Computed values

[SevenNet-0 (machine-learned potential)] phi-AgIn2 (I4/mcm): volume = 23.6 Å3/atom [measured: volume 22.17 Å³/atom (diffraction)]
[DFT-HSE06] Ir2Pb3 (P-3m1) (remark: doubtful: it relaxed to a cell whose proportions differ from the given one's by over 8%): volume = 21.9 Å3/atom
[DFT-PBEsol] InGa2AsPSb (Pmm2), 1 + 1 superlattice: volume = 25.3 Å3/atom
[DFT-r2SCAN] Nd2MnReGe2 (P-4m2), 1/1 SL (remark: doubtful: the cell isn't fully relaxed): volume = 21.2 Å3/atom
[DFT (LDA)] 4H-SiC (P63mc): volume = 10.2 Å3/atom [measured: SiC (R3m): volume 10.36 Å³/atom (diffraction)]
[MACE-MPA-0 (machine-learned potential)] PdPtB (P2/m), 2/2 SL (remark: doubtful: it relaxed to a cell whose proportions differ from the given one's by over 8%): volume = 13.3 Å3/atom
[DFT-PBEsol] TaMoRh2 (P4/mmm), 3 + 3 superlattice: volume = 14.8 Å3/atom
[MACE-MPA-0 (machine-learned potential)] La2ZrTiSi2 (P-4m2): volume = 23.1 Å3/atom